Simulation summary

* LaPdGe2Si in #107: AM05 cell volume per atom 19.2 Å³ per atom
* Rh3NiGa2 in #164, +1.5% shear deformation between [0001] and [11-20]: PET-OMat-S (machine-learned potential) strain energy per atom 0.672 meV/atom, shear stress τ 1.058 GPa
* In4NAs3 in R3m, -1.6% biaxial strain in the (0001) plane: DFT (r2SCAN) electronic DOS in a window of about ±0.2 eV centered on the Fermi energy 0.088 states/eV per atom, strain energy per atom 5.005 meV/atom, average in-plane stress (tensile positive) -2.039 GPa
* 1T-TiS2: rVV10 cell volume per atom 19.5 Å³ per atom; vs lab value: volume 18.96 Å³/atom (diffraction)
* Ga2AlInAs3Sb in Cm, -1% biaxial strain in the (100) plane: revTPSS computed minimum direct band gap 0.495 eV
* HgBiOSe in C2: DFT-PBEsol CBM effective mass 0.28 m₀
* W2Ti2S7Se in #156, (0001) in-plane biaxial strain of +1.5%: OFR2 electronic DOS in a window of about ±0.4 eV centered on the Fermi energy 0.284 states/eV per atom
* YOs in #194: optB88-vdW electronic DOS in a window of about ±0.2 eV centered on the Fermi energy 0.382 states/eV per atom, ⟨vF⟩ 7.243 10⁵ m/s
* Al2GeS in #122: HISS cell volume per atom 21.7 Å³ per atom
* Cs2KSc3Te6 in #12: hybrid DFT (HSE06) computed band gap 1.63 eV
* CaNiCuSi2 in #119: PET-OMat-S (machine-learned potential) C44 58.68 GPa, VRH Poisson's ratio 0.272, polycrystalline longitudinal elastic wave velocity vl 6.072 km/s, transverse elastic wave velocity in the polycrystal 3.401 km/s, Debye temperature derived from elastic moduli 449.3 K
* L12 FePd3: MS-PBEl cell volume per atom 14.2 Å³ per atom
* K2CdCl2Br2 in #139: WC C33 34.15 GPa, C44 3.93 GPa, VRH Poisson's ratio 0.328, polycrystalline longitudinal elastic wave velocity vl 3.069 km/s, transverse elastic wave velocity in the polycrystal 1.554 km/s, Debye temperature derived from elastic moduli 163.9 K
* Mg2AgZn3 in #166: hybrid DFT (HSE06) K0 71 GPa
* Ga2AlP2As in I-4m2, at 3 GPa: WC cell volume per atom 20.7 Å³ per atom
* ordered CuS0.5Te0.5 in #115, (100) in-plane biaxial strain of +1.6%: PBEsol+DMFT largest local d moment surviving at long times in the paramagnet 0.014 μ_B, largest equal-time local magnetic moment of any d shell 0.425 μ_B, quasiparticle mass renormalisation 1.010
* IrPd3In4 in #123: WC computed band gap 0.00 eV
* Li2Ga2SeSTe2 in #1: DFT-PBEsol enthalpy of formation -0.76 eV atom⁻¹
* MnS2 in #166: rev-vdW-DF2+SOC computed band gap 0.00 eV; vs lab value: MnS2 (Pa-3): band gap 2.0 eV (approximate value quoted from Zhou et al.)
* InAl2GaAsBi3 in Pm, at 2 GPa: PET-MAD-S 1.6 (machine-learned potential) lowest Γ-point phonon frequency excluding acoustic modes (imaginary reported as negative) 23.38 cm^-1
* ZrRu3C in #221: hybrid DFT (HSE06) electronic DOS in a window of about ±0.2 eV centered on the Fermi energy 0.203 states/eV per atom
* KMgBi in #129, at p = 4 GPa: DFT-PBEsol cell volume per atom 28.9 Å³ per atom
* Sr5BaO6 in #12: DFT-PBEsol static dielectric constant ε0 25.1
* CaIn2O4 in #227: DFT (r2SCAN) (remark: without LO-TO splitting) highest Γ-point phonon frequency 598 cm^-1